Calculated properties

When PtNiGeSi (Pmn21) is calculated with PBE, the density of states within about 0.2 eV of the Fermi level is 0.313 states/eV per atom.

When NaFeSn2O6 (C2/c) (+0.8% biaxial strain in the (001) plane) is calculated with PBEsol (remark: not the ground state), the volume is 14.0 Å³ per atom.

When Ga5AlPAs5 (P3m1) (ε_[1-100] = +1%, uniaxial) is calculated with HSE06@PBE, the theoretical smallest direct gap is 1.126 eV.

We ran rev-vdW-DF2 on Re3NbS5Se3 (P3m1) and found that its density of states within about 0.4 eV of the Fermi level is 0.797 states/eV per atom.

When CdSiN2 (P3m1) (with the lattice vectors of ZnSiN2) is calculated with B3LYP, the theoretical band gap is 1.87 eV.

We ran PBE on Bi2CuSn (C2/m) (under 0.5 GPa pressure) and found that its density of states within about 0.2 eV of the Fermi level is 0.554 states/eV per atom and its mean Fermi velocity is 8.919 10⁵ m/s.

When zinc-blende GaP (F-43m) is calculated with GFN1-xTB (tight binding), the volume is 22.5 Å³ per atom. In the lab, it shows a volume of 20.24 Å³/atom (diffraction).

We ran PBE on Li2MnCl4 (Cmmm) and found that its largest spin moment on one atom is 4.768 μB.

When SiGe (Pmma) is calculated with PET-OMAD-S (machine-learned potential), the volume is 21.2 Å³ per atom.

We ran r²SCAN+D3(BJ) on Mg2CdZn3O6 (Cm) (ε_[001] = -0.75%, uniaxial) and found that its mean electron mass is 0.25 electron masses.

When ScRh3B (Pm-3m) is calculated with PBE, the longitudinal speed of sound in a polycrystal is 6.168 km/s, the transverse speed of sound in a polycrystal is 3.375 km/s and the elastic Debye temperature is 465.1 K.

When Ga2AlAs3 (Imm2) (biaxially strained by -0.8% in the (001) plane) is calculated with GFN1-xTB (tight binding), the energy relative to the unstrained cell is 0.782 meV/atom and the mean in-plane stress, positive in tension is -0.690 GPa.

We ran PBE on TiTaCu2 (Pmm2) and found that its energy of formation is 0.17 eV per atom.

We ran MACE-MPA-0 (machine-learned potential) on cubic BaPbO3 (Pm-3m) and found that its shear modulus (Hill average) is 54.33 GPa, its Young's modulus (Hill average) is 137.4 GPa, its elastic constant C11 is 188.6 GPa, its elastic constant C12 is 51.30 GPa, its elastic constant C44 is 46.44 GPa and its Poisson's ratio (Hill average) is 0.264.

When a 2D form of ordered W0.5Mo0.5Se2 is calculated with HSE06, the theoretical band gap is 2.17 eV.

When Sn2GeSi (Pmm2) (+2% biaxial strain in the (001) plane, other dimensions held) is calculated with PBE, the energy relative to the unstrained cell is 7.697 meV/atom and the mean in-plane stress, positive in tension is 2.005 GPa.

We ran PBEsol on TiMoN2 (P63/mmc) and found that its density of states within about 0.2 eV of the Fermi level is 0.599 states/eV per atom.

When CaCo4O8 (R-3m) (under uniaxial strain of +2% in the [0001] direction, other dimensions fixed) is calculated with PBE, the net moment is 0.15 μB per atom.

We ran PBE+D3(BJ) on 6H-SiC (P63mc configuration 2 prior to optimization) and found that its energy of formation is -0.32 eV per atom. Experiment gives it a formation enthalpy of -65.2 kJ/mol (6H, 298 K).

We ran PBEsol on ThRh2Si2 (I4/mmm) (biaxially strained by -1.2% in the (100) plane) and found that its lowest optical phonon at the zone centre (negative if imaginary) is 120.1 cm⁻¹.

We ran SevenNet-l3i5 (machine-learned potential) on CoCu2Ni (Cm) and found that its bulk modulus is 199 GPa.

We ran WC on Ti2CrC2N (I4mm) and found that its density of states within about 0.2 eV of the Fermi level is 0.485 states/eV per atom, its spin polarisation near the Fermi level is 28.84 % and its largest spin moment on one atom is 1.498 μB.

We ran GLLB-SC on cubic CaF2 and found that its mean electron mass is 0.62 electron masses.

We ran LDA on LiLaVAs2 (Pmmm) (biaxially strained by +1.2% in the (100) plane) and found that its density of states within about 0.2 eV of the Fermi level is 0.691 states/eV per atom, its spin polarisation near the Fermi level is 24.25 % and its largest spin moment on one atom is 1.572 μB.